DFT results

The (010) surface of VNbTa3 in C2/m (slab thickness = 9.1 Å) was studied in rev-vdW-DF2, where its density of electronic states g(E) within roughly 0.2 eV on either side of the Fermi level equals 1.455 states/eV per atom.
Within PBEsol+SOC, NiPdFe in I4mm is found to have a density of electronic states g(E) within roughly 0.2 eV on either side of the Fermi level of 0.787 states/eV per atom, a maximum atom-resolved spin moment of 2.758 Bohr magnetons and a largest magnitude of the atomic orbital moment μL of 0.048 Bohr magnetons.
YLa2Mg in I-4m2 was studied in LDA+SOC, where its density of electronic states g(E) within roughly 0.2 eV on either side of the Fermi level equals 1.555 states/eV per atom and its average Fermi velocity equals 2.490 10⁵ m/s.
γ′-trinickel aluminide was studied in DFT-HSE06, where its density of electronic states g(E) within roughly 0.2 eV on either side of the Fermi level equals 0.212 states/eV per atom, its spin polarization P close to the Fermi level equals 18.14 % and its maximum atom-resolved spin moment equals 0.513 Bohr magnetons. As measured, it has an ordered moment of 0.075 μB (cubic Cu3Au type (L1_2), for Ni, magnetisation).
Within r²SCAN+SOC, the (101) surface of WTi4Ge3 in I4/mcm (slab thickness = 6.8 Å) is found to have a density of electronic states g(E) within roughly 0.2 eV on either side of the Fermi level of 0.919 states/eV per atom.
The (010) surface of V3C2 in Cmcm (slab thickness = 18.6 Å) was studied in r²SCAN+rVV10, where its density of electronic states g(E) within roughly 0.2 eV on either side of the Fermi level equals 0.527 states/eV per atom.
Within optB88-vdW, the (100) surface of Rh2Mg2Sr in P4/mbm (slab thickness = 11.6 Å) is found to have a density of electronic states g(E) within roughly 0.2 eV on either side of the Fermi level of 0.589 states/eV per atom.
Within v2-sregTM, Ru2BaO6 in P-31m is found to have a density of electronic states g(E) within roughly 0.2 eV on either side of the Fermi level of 0.608 states/eV per atom.
The (110) surface of InAu5Y4 in P4/mmm (slab thickness = 5.0 Å) was studied in HSE03, where its density of electronic states g(E) within roughly 0.2 eV on either side of the Fermi level equals 0.683 states/eV per atom.
The (001) surface of Zr6C2N in P4_2/mnm (slab thickness = 10.0 Å) was studied in DFT-HSE06, where its density of electronic states g(E) within roughly 0.2 eV on either side of the Fermi level equals 0.574 states/eV per atom.
W3Nb in Fm-3m was studied in MS-PBEl, where its density of electronic states g(E) within roughly 0.2 eV on either side of the Fermi level equals 0.398 states/eV per atom and its average Fermi velocity equals 8.051 10⁵ m/s.
Within DFT-r2SCAN, the (10-11) surface of hexagonal SnTi3 (slab thickness = 10.3 Å) is found to have a density of electronic states g(E) within roughly 0.2 eV on either side of the Fermi level of 1.188 states/eV per atom.
The (11-20) surface of PdSrSb in P-6m2 (slab thickness = 11.3 Å) was studied in r²SCAN+D3(BJ)-ATM+SOC, where its density of electronic states g(E) within roughly 0.2 eV on either side of the Fermi level equals 0.583 states/eV per atom.
Within DFT-HSE06, the (11-20) surface of Ni2LaBaAs2 in P-3m1 (slab thickness = 6.2 Å) is found to have a density of electronic states g(E) within roughly 0.2 eV on either side of the Fermi level of 0.653 states/eV per atom.
Within MS1, Pt3YP in I4mm is found to have a density of electronic states g(E) within roughly 0.2 eV on either side of the Fermi level of 0.344 states/eV per atom.
Within DFT-PBEsol, a (001)-oriented film of Al3Mn4 (approximately 10 Å thick, {100} in cubic notation, with cadmium replacing the outermost aluminum) is found to have a density of electronic states g(E) within roughly 0.2 eV on either side of the Fermi level of 0.723 states/eV per atom, a spin polarization P close to the Fermi level of 20.43 % and a maximum atom-resolved spin moment of 0.710 Bohr magnetons.
Within DFT-r2SCAN, the (100) surface of Y2IrNi in P21/m (10.4 Å film) is found to have a density of electronic states g(E) within roughly 0.2 eV on either side of the Fermi level of 0.551 states/eV per atom.
The (110) surface of Mg2Hf2Ti in I4/mmm (6.4 Å film) was studied in DFT-r2SCAN, where its density of electronic states g(E) within roughly 0.2 eV on either side of the Fermi level equals 1.213 states/eV per atom.
Mg2Ge in P-62m was studied in HSE12, where its density of electronic states g(E) within roughly 0.2 eV on either side of the Fermi level equals 0.134 states/eV per atom.
Within DFT-PBEsol, AuBa3 in Cmcm is found to have a density of electronic states g(E) within roughly 0.2 eV on either side of the Fermi level of 1.220 states/eV per atom.
The (110) surface of Ge2SnTe4 in C2/m (slab thickness = 3.9 Å) was studied in DFT-r2SCAN (remark: doubtful), where its density of electronic states g(E) within roughly 0.2 eV on either side of the Fermi level equals 0.493 states/eV per atom.
The (110) surface of AgPdSr2 in P4/mmm (slab thickness = 10.6 Å) was studied in DFT-HSE06 (remark: doubtful), where its density of electronic states g(E) within roughly 0.2 eV on either side of the Fermi level equals 0.440 states/eV per atom.
Within DFT-PBEsol, the (10-10) surface of Sn5NiY3 in P-62m (slab thickness = 6.6 Å) is found to have a density of electronic states g(E) within roughly 0.2 eV on either side of the Fermi level of 0.570 states/eV per atom.
ScRu4Sn3 in I4/mmm was studied in DFT-HSE06, where its density of electronic states g(E) within roughly 0.2 eV on either side of the Fermi level equals 0.148 states/eV per atom.